First-principles data

## ZnHg4Se2Te3 in Cm
DFT-PBEsol results
V/N: 30.6 Å³ per atom

## Pd5Hf3 in P4/mmm, no. 123
DFT (r2SCAN) results
V/N: 17.2 Å³ per atom

## La2Sb in P4/nmm, no. 129
DFT-PBEsol results
V/N: 31.7 Å³ per atom
experiment: La2Sb (I4/mmm): volume 32.32 Å³/atom (diffraction)

## ordered RbLiSe0.5Te0.5 in P4mm, no. 99
DFT (LDA) results
V/N: 27.3 Å³ per atom

## ScRh3 in Pm-3m
r2SCAN+rVV10 results
V/N: 14.6 Å³ per atom
experiment: volume 14.83 Å³/atom (diffraction)

## Ru4Nb4CN3 in I4mm, no. 107
GAM results
V/N: 12.1 Å³ per atom

## Ag2Ga4As2SeS3 in C2
WC results
V/N: 22.6 Å³ per atom

## RbIBr2 in C2/m, no. 12
DFT (r2SCAN) results
V/N: 38.2 Å³ per atom

## ordered Hf2.5Zr1.5InBi in Imm2, no. 44
DFT-PBEsol results
V/N: 21.9 Å³ per atom

## HfTl2Cl4I2 in C2/m, no. 12
PET-OMat-S (machine-learned potential) results
V/N: 35.4 Å³ per atom

## Sc4PtAu2Zn in R-3m
DFT-PBEsol results
V/N: 18.3 Å³ per atom

## ordered SrYAuSe0.5S2.5 in Pm, no. 6
hybrid DFT (HSE06) results
V/N: 24.1 Å³ per atom